Simulation summary

r2SCAN meta-GGA run on ordered AgGe0.5Si0.5S2 (space group Fmm2, No. 42) finished: average volume per atom = 21.5 Å^3/atom
N12 run on CdO (space group R3m, No. 160) finished: average volume per atom = 16.3 Å^3/atom [observed: CdO (Fm-3m): volume = 12.95 Å³/atom (diffraction)]
PET-OMAD-S (machine-learned potential) run on BiIrTi (space group F-43m, No. 216) finished: average volume per atom = 20.2 Å^3/atom
AM05 run on half-Heusler PdZrGe (space group F-43m, No. 216) finished: average volume per atom = 18.8 Å^3/atom
DFT (PBEsol) run on SrNi2Si2N (space group I4/mmm), +1% uniaxial strain along [100] finished: average volume per atom = 14.3 Å^3/atom
HSE06 hybrid DFT run on Mo2Ti3Si2C7 (space group R3m, No. 160) finished: average volume per atom = 12.1 Å^3/atom
HSE06 hybrid DFT run on VYS4 (space group I4_1/a, No. 88) finished: average volume per atom = 21.6 Å^3/atom
r2SCAN meta-GGA run on CrAu3 (space group Pm-3m) finished: average volume per atom = 17.1 Å^3/atom
DFT (PBEsol) run on Mg2C (space group Fm-3m) finished: average volume per atom = 13.3 Å^3/atom
DFT (PBEsol) run on Cu2Pt (space group P-62m, No. 189) finished: average volume per atom = 13.1 Å^3/atom
SG4 run on ordered NiGa0.5Al0.5 (space group P4/mmm, No. 123) finished: average volume per atom = 11.8 Å^3/atom
r2SCAN meta-GGA run on NbTiB2 (space group Pm, No. 6) finished: average volume per atom = 11.0 Å^3/atom
DFT-LDA run on nadorite (PbSbO2Cl) finished: average volume per atom = 17.8 Å^3/atom [observed: volume = 18.69 Å³/atom (diffraction)]
PET-MAD-S 1.6 (machine-learned potential) run on W5Sc (space group P2/m, No. 10) finished: average volume per atom = 16.5 Å^3/atom
HSE12s run on Bi2Ca2Sr3O2 (space group P-4m2, No. 115) finished: average volume per atom = 26.9 Å^3/atom
r2SCAN meta-GGA run on AgAlSO5 (space group C2/c) finished: average volume per atom = 11.1 Å^3/atom